First-principles data

niobium vanadium fluoride (NbVF₆) [I4/mmm], under biaxial strain of -1% in the (110) plane | MACE-MPA-0 (machine-learned potential) (remark: doubtful) | volume 16.7 Å³ per atom
AsO₂ [Im3̄m] | r2SCAN+D3(BJ) | volume 11.1 Å³ per atom; vs lab value: AsO2 (Pnma): volume = 13.63 Å³/atom (diffraction)
Nb-W-Mo compound NbW₂Mo₄ [C2/m], P = 8 GPa | r2SCAN meta-GGA | volume 15.6 Å³ per atom
Nb-Pb compound Nb₁₀Pb₇ [P3̄1m], under biaxial strain of -1.6% in the (0001) plane | HSE06 hybrid DFT | volume 20.5 Å³ per atom
BaCu2O3 [Cmmm] | PET-OMat-S (machine-learned potential) | volume 15.5 Å³ per atom
HfZrSnO6 [P3m1] | r2SCAN meta-GGA | volume 10.9 Å³ per atom
Mn-Ru-Al compound Mn₄Ru₃Al [Immm] | DFT (PBEsol) | volume 12.5 Å³ per atom
potassium aluminum tantalum oxide (KAl₂TaO₆) [R3̄] | BEEF-vdW | volume 12.5 Å³ per atom